| crystal | symmetry | case | measured | theory | result |
|---|---|---|---|---|---|
| RuCoCu2Al6 | P3m1 | - | - | r2SCAN | stiffness matrix element C33 294.4 GPa; stiffness matrix element C44 80.83 GPa; Poisson's ratio ν<sub>H</sub> in the Hill approximation 0.245; longitudinal sound speed in the polycrystalline material 6.920 km s⁻¹; aggregate shear-wave velocity V<sub>S</sub> 4.020 km s⁻¹; elastic-constant Debye temperature T<sub>D</sub> 544.7 K |
| Zr<sub>2</sub>SiGeO<sub>8</sub> | #119 | - | - | PBEsol | stiffness matrix element C33 447.0 GPa; stiffness matrix element C44 91.31 GPa; Poisson's ratio ν<sub>H</sub> in the Hill approximation 0.310; longitudinal sound speed in the polycrystalline material 8.173 km s⁻¹; aggregate shear-wave velocity V<sub>S</sub> 4.285 km s⁻¹; elastic-constant Debye temperature T<sub>D</sub> 635.1 K |
| Mg<sub>6</sub>SnSSe<sub>6</sub> | #160 | - | - | PBEsol | stiffness matrix element C33 118.5 GPa; stiffness matrix element C44 44.67 GPa; Poisson's ratio ν<sub>H</sub> in the Hill approximation 0.243; longitudinal sound speed in the polycrystalline material 5.179 km s⁻¹; aggregate shear-wave velocity V<sub>S</sub> 3.017 km s⁻¹; elastic-constant Debye temperature T<sub>D</sub> 362.6 K |
| Mg<sub>4</sub>Pd<sub>3</sub>Cd | #166 | on the lattice of Mg4Pd3Zn | - | PBEsol | stiffness matrix element C33 193.7 GPa; stiffness matrix element C44 31.84 GPa; Poisson's ratio ν<sub>H</sub> in the Hill approximation 0.354; longitudinal sound speed in the polycrystalline material 4.717 km s⁻¹; aggregate shear-wave velocity V<sub>S</sub> 2.241 km s⁻¹; elastic-constant Debye temperature T<sub>D</sub> 298.6 K |
| Al4CN2S | I-42m | - | - | r2SCAN | stiffness matrix element C33 226.7 GPa; stiffness matrix element C44 139.0 GPa; Poisson's ratio ν<sub>H</sub> in the Hill approximation 0.241; longitudinal sound speed in the polycrystalline material 9.944 km s⁻¹; aggregate shear-wave velocity V<sub>S</sub> 5.811 km s⁻¹; elastic-constant Debye temperature T<sub>D</sub> 825.0 K |
| Rb<sub>2</sub>NaSbO<sub>4</sub> | #82 | - | - | PBEsol | stiffness matrix element C33 27.04 GPa; stiffness matrix element C44 8.52 GPa; Poisson's ratio ν<sub>H</sub> in the Hill approximation 0.375; longitudinal sound speed in the polycrystalline material 3.245 km s⁻¹; aggregate shear-wave velocity V<sub>S</sub> 1.450 km s⁻¹; elastic-constant Debye temperature T<sub>D</sub> 180.4 K |
| Cd<sub>5</sub>ZnS<sub>2</sub>Te<sub>4</sub> | #156 | - | - | r2SCAN | stiffness matrix element C33 82.62 GPa; stiffness matrix element C44 13.35 GPa; Poisson's ratio ν<sub>H</sub> in the Hill approximation 0.345; longitudinal sound speed in the polycrystalline material 3.547 km s⁻¹; aggregate shear-wave velocity V<sub>S</sub> 1.726 km s⁻¹; elastic-constant Debye temperature T<sub>D</sub> 184.9 K |
| InSbSe<sub>2</sub>Te | #156 | - | - | rev-vdW-DF2 | stiffness matrix element C33 44.02 GPa; stiffness matrix element C44 10.16 GPa; Poisson's ratio ν<sub>H</sub> in the Hill approximation 0.300 |
| ordered Cd<sub>0.25</sub>Zn<sub>0.75</sub>Se | #121 | - | - | PBEsol | stiffness matrix element C33 81.10 GPa; stiffness matrix element C44 34.02 GPa; Poisson's ratio ν<sub>H</sub> in the Hill approximation 0.325; longitudinal sound speed in the polycrystalline material 4.158 km s⁻¹; aggregate shear-wave velocity V<sub>S</sub> 2.117 km s⁻¹; elastic-constant Debye temperature T<sub>D</sub> 245.7 K |
| CsK<sub>2</sub>F<sub>3</sub> | #164 | - | - | HSE06 | stiffness matrix element C33 42.32 GPa; stiffness matrix element C44 17.74 GPa; Poisson's ratio ν<sub>H</sub> in the Hill approximation 0.264; longitudinal sound speed in the polycrystalline material 3.705 km s⁻¹; aggregate shear-wave velocity V<sub>S</sub> 2.098 km s⁻¹; elastic-constant Debye temperature T<sub>D</sub> 247.9 K |
| Sc<sub>3</sub>CoGa<sub>3</sub>Ge<sub>2</sub> | #189 | - | - | PBEsol | stiffness matrix element C33 202.4 GPa; stiffness matrix element C44 97.30 GPa; Poisson's ratio ν<sub>H</sub> in the Hill approximation 0.213; longitudinal sound speed in the polycrystalline material 5.826 km s⁻¹; aggregate shear-wave velocity V<sub>S</sub> 3.518 km s⁻¹; elastic-constant Debye temperature T<sub>D</sub> 456.6 K |
| CsInCdCl<sub>6</sub> | #149 | - | - | PBEsol | stiffness matrix element C33 17.90 GPa; stiffness matrix element C44 6.40 GPa; Poisson's ratio ν<sub>H</sub> in the Hill approximation 0.336; longitudinal sound speed in the polycrystalline material 2.791 km s⁻¹; aggregate shear-wave velocity V<sub>S</sub> 1.387 km s⁻¹; elastic-constant Debye temperature T<sub>D</sub> 144.4 K |
| RhTi<sub>4</sub>Al<sub>5</sub> | #123 | - | - | BEEF-vdW | stiffness matrix element C33 161.1 GPa; stiffness matrix element C44 113.4 GPa; Poisson's ratio ν<sub>H</sub> in the Hill approximation 0.256; longitudinal sound speed in the polycrystalline material 6.966 km s⁻¹; aggregate shear-wave velocity V<sub>S</sub> 3.991 km s⁻¹; elastic-constant Debye temperature T<sub>D</sub> 526.5 K |
| Mo4C3 | R-3m | - | - | r2SCAN | stiffness matrix element C33 475.5 GPa; stiffness matrix element C44 88.54 GPa; Poisson's ratio ν<sub>H</sub> in the Hill approximation 0.309; longitudinal sound speed in the polycrystalline material 7.083 km s⁻¹; aggregate shear-wave velocity V<sub>S</sub> 3.726 km s⁻¹; elastic-constant Debye temperature T<sub>D</sub> 550.7 K |
| SrPbTeO6 | P312 | on the lattice of SrSnTeO6 | - | PBEsol | stiffness matrix element C33 108.2 GPa; stiffness matrix element C44 43.97 GPa; Poisson's ratio ν<sub>H</sub> in the Hill approximation 0.337; longitudinal sound speed in the polycrystalline material 4.952 km s⁻¹; aggregate shear-wave velocity V<sub>S</sub> 2.459 km s⁻¹; elastic-constant Debye temperature T<sub>D</sub> 335.9 K |
| MgCdBe<sub>2</sub>Se<sub>4</sub> | #156 | - | - | HSE06 | stiffness matrix element C33 144.5 GPa; stiffness matrix element C44 15.21 GPa; Poisson's ratio ν<sub>H</sub> in the Hill approximation 0.332; longitudinal sound speed in the polycrystalline material 4.530 km s⁻¹; aggregate shear-wave velocity V<sub>S</sub> 2.270 km s⁻¹; elastic-constant Debye temperature T<sub>D</sub> 270.4 K |
| KCdN3O6 | R3 | - | - | r2SCAN | stiffness matrix element C33 46.21 GPa; stiffness matrix element C44 20.80 GPa; Poisson's ratio ν<sub>H</sub> in the Hill approximation 0.339; longitudinal sound speed in the polycrystalline material 4.079 km s⁻¹; aggregate shear-wave velocity V<sub>S</sub> 2.015 km s⁻¹; elastic-constant Debye temperature T<sub>D</sub> 281.8 K |
| Rh5Zn4Al | P4/mmm | - | - | PBEsol | stiffness matrix element C33 284.5 GPa; stiffness matrix element C44 119.9 GPa; Poisson's ratio ν<sub>H</sub> in the Hill approximation 0.301; longitudinal sound speed in the polycrystalline material 5.671 km s⁻¹; aggregate shear-wave velocity V<sub>S</sub> 3.023 km s⁻¹; elastic-constant Debye temperature T<sub>D</sub> 426.4 K |
| Zr<sub>4</sub>Si<sub>2</sub>CN | #164 | - | - | r2SCAN | stiffness matrix element C33 295.9 GPa; stiffness matrix element C44 127.4 GPa; Poisson's ratio ν<sub>H</sub> in the Hill approximation 0.251; longitudinal sound speed in the polycrystalline material 7.116 km s⁻¹; aggregate shear-wave velocity V<sub>S</sub> 4.101 km s⁻¹; elastic-constant Debye temperature T<sub>D</sub> 539.7 K |
| tetragonal TlInSe2 | I4/mcm | - | C33 = 83.54 GPa (single crystal, ultrasonic pulse-echo overlap), C44 = 11.88 GPa (single crystal, ultrasonic pulse-echo overlap) | r2SCAN | stiffness matrix element C33 80.32 GPa; stiffness matrix element C44 11.70 GPa; Poisson's ratio ν<sub>H</sub> in the Hill approximation 0.285; longitudinal sound speed in the polycrystalline material 2.611 km s⁻¹; aggregate shear-wave velocity V<sub>S</sub> 1.433 km s⁻¹; elastic-constant Debye temperature T<sub>D</sub> 155.0 K |
| Ag<sub>8</sub>Ge | #139 | - | - | r2SCAN | stiffness matrix element C33 123.3 GPa; stiffness matrix element C44 41.92 GPa; Poisson's ratio ν<sub>H</sub> in the Hill approximation 0.376; longitudinal sound speed in the polycrystalline material 3.703 km s⁻¹; aggregate shear-wave velocity V<sub>S</sub> 1.651 km s⁻¹; elastic-constant Debye temperature T<sub>D</sub> 214.5 K |
| Ba<sub>4</sub>SbTe<sub>2</sub>F | #139 | - | - | r2SCAN | stiffness matrix element C33 50.92 GPa; stiffness matrix element C44 11.83 GPa; Poisson's ratio ν<sub>H</sub> in the Hill approximation 0.241; longitudinal sound speed in the polycrystalline material 3.197 km s⁻¹; aggregate shear-wave velocity V<sub>S</sub> 1.867 km s⁻¹; elastic-constant Debye temperature T<sub>D</sub> 178.9 K |
| Mg5RhCu | P4/mmm | - | - | HSE06 | stiffness matrix element C33 79.21 GPa; stiffness matrix element C44 28.46 GPa; Poisson's ratio ν<sub>H</sub> in the Hill approximation 0.306; longitudinal sound speed in the polycrystalline material 5.056 km s⁻¹; aggregate shear-wave velocity V<sub>S</sub> 2.673 km s⁻¹; elastic-constant Debye temperature T<sub>D</sub> 332.4 K |
| Ti2Zr2O | P4/mmm | - | - | BEEF-vdW | stiffness matrix element C33 211.2 GPa; stiffness matrix element C44 69.07 GPa; Poisson's ratio ν<sub>H</sub> in the Hill approximation 0.295; longitudinal sound speed in the polycrystalline material 6.185 km s⁻¹; aggregate shear-wave velocity V<sub>S</sub> 3.336 km s⁻¹; elastic-constant Debye temperature T<sub>D</sub> 432.5 K |